DFT (PBEsol) run on molybdenum cobalt nickel silicide Mo3Co2NiSi3 (space group P3m1), (11-20) facet, t_film = 7.6 Å finished: average DOS within approximately ±0.2 eV of the Fermi level = 0.789 states/eV per atom
DFT (r2SCAN) run on Pt4AuCu (space group P4/mmm), (110) surface, 9.8 Å film finished: surface energy = 1.86 J/m²
DFT (r2SCAN) run on intermetallic MgZnIn(11-20) surface (space group P-6m2), t_film = 9.3 Å (remark: doubtful) finished: average DOS within approximately ±0.2 eV of the Fermi level = 0.441 states/eV per atom
r²SCAN+rVV10 run on TaNiGe (space group Pnma), (010) surface, 3.7 Å film finished: surface energy = 2.33 J/m²
HSE06+D3(BJ) run on gadolinium tritelluride (GdTe3) (space group Cmcm), 2D slab, N = 2 layers finished: maximum atom-resolved spin moment = 7.096 μ_B
DFT (PBEsol) run on HfTi2B4 (space group Immm), V substituting for Ti, 1 in 10 finished: substitution energy = 0.19 eV
hybrid DFT (HSE06) run on B3GaN4 (space group P-43m) finished: average volume per atom = 7.1 Å³ per atom
DFT (PBEsol) run on copper cadmium indium selenide CuCd2InSe4 (space group Cm), (010) facet, t_film = 4.2 Å finished: surface energy = 0.30 J/m²
optB88-vdW run on calcium platinum aluminum silicide CaPt2AlSi (space group P4/nmm), (100) facet, t_film = 12.4 Å (remark: doubtful: it includes the strain energy of another functional's geometry) finished: surface energy = 1.26 J/m²
hybrid DFT (HSE06) run on YTaO4 (space group I41md), (110) surface, 12.2 Å film finished: computed smallest valence-to-conduction band gap at the same k-point = 5.110 eV [experimental value: bulk YTaO4 (C2/c): optical gap = 5.0 eV (single crystal, absorption edge from Tauc plots of polarized transmittance)]
HISS run on LiInI4O12, sheet finished: computed largest energy gap near the Fermi level = 5.328 eV, computed electronic gap between occupied and empty levels = 5.328 eV
DFT (r2SCAN) run on ZnAl4As4Se (space group R3m), (11-20) surface, 8.0 Å film finished: valence band maximum below the vacuum level = 5.67 eV
HSE06+SOC run on CsCuK4O2Se (space group P4/mmm), nitrogen on the oxygen site (NO), 1 out of 8 (remark: doubtful) finished: computed largest energy gap near the Fermi level = 1.527 eV
r²SCAN+D3(BJ) run on HfZrS3Se (space group C2/m), sheet, 2 layers finished: cleaving energy = 0.35 J/m²
DFT (PBEsol) run on Nb2Co3Sn, (10-10) film, about 9 Å thick (on the ordered crystal's own axes) finished: average DOS within approximately ±0.2 eV of the Fermi level = 1.302 states/eV per atom
DFT (r2SCAN) run on intermetallic YPd2Ga, (100)-oriented slab, approximately 7 Å thick, with In on the outermost Ga sites finished: average DOS within approximately ±0.2 eV of the Fermi level = 0.577 states/eV per atom
r²SCAN+D3(BJ)+SOC run on intermetallic ScTiCu4Al2 (space group Fddd) finished: average DOS within approximately ±0.4 eV of the Fermi level = 0.310 states/eV per atom
vdW-DF3-opt1 run on tantalum boride Ta3B2 (space group P4/mbm), zirconium on the tantalum site (ZrTa) (12-fold site), 1 out of 24 (remark: doubtful: the average over energy may be far from the value at the Fermi level itself, and can even change the other way) finished: average DOS within approximately ±0.4 eV of the Fermi level = 0.320 states/eV per atom
r²SCAN+rVV10+SOC run on intermetallic NiAuSn6 (space group C2/m) (remark: doubtful) finished: average DOS within approximately ±0.4 eV of the Fermi level = 0.447 states/eV per atom
DFT (PBEsol) run on intermetallic Ti3Fe2Ga (space group P4/mmm) finished: ΔE_f = -0.45 eV per atom
DFT (r2SCAN) run on intermetallic CaYIr4 (space group F-43m), neutral boron interstitial (B(i)), simulation box of 24 atoms finished: average DOS within approximately ±0.4 eV of the Fermi level = 0.657 states/eV per atom
DFT (r2SCAN) run on intermetallic Ba2IrNiZn6(11-20) surface (space group R-3m), t_film = 13.2 Å finished: surface energy = 0.97 J/m²
rVV10 run on titanium tin selenide Ti2Sn3Se10 (space group P-1), aluminum on the tin site (AlSn) (site 2 of 2), 1 out of 6 finished: substitution energy = -0.79 eV
DFT (PBEsol) run on Ba2Pt3PdGe4 (space group P-4m2), neutral Ge vacancy (site 3 of 3), 30-atom cell finished: average DOS within approximately ±0.4 eV of the Fermi level = 0.482 states/eV per atom
DFT (PBEsol) run on NbW3Mo2 (space group P4/mmm) finished: average volume per atom = 15.8 Å³ per atom
HISS run on strontium magnesium antimonide Sr2MgSb2 (space group Cmc21), (100) facet, t_film = 4.7 Å finished: valence band maximum below the vacuum level = 4.08 eV
DFT (r2SCAN) run on intermetallic Mn2PdNi3 (space group P2/m) finished: average volume per atom = 12.4 Å³ per atom
DFT (PBEsol) run on CrZrCN (space group R3m) (remark: not the ground state) finished: average volume per atom = 10.4 Å³ per atom
r²SCAN+rVV10 run on iron aluminum silicide FeAl3Si2 (space group Pbcn), zinc on the silicon site (ZnSi), 1 out of 8 (remark: doubtful: the average over energy may be far from the value at the Fermi level itself, and can even change the other way) finished: average DOS within approximately ±0.4 eV of the Fermi level = 0.261 states/eV per atom
r²SCAN+D4 run on Cu2S3Si(110) surface (space group Cmc21), t_film = 16.3 Å finished: surface energy = 0.60 J/m²
PET-OMat-S (machine-learned potential) run on yttrium molybdenum tungsten sulfide Y5MoWS12 (space group C2) finished: ΔE_f = -1.52 eV per atom
vdW-DF2 run on Pu2O3 (space group P-3m1), (0001) surface, 11.7 Å film (remark: doubtful) finished: work function Φ = 3.65 eV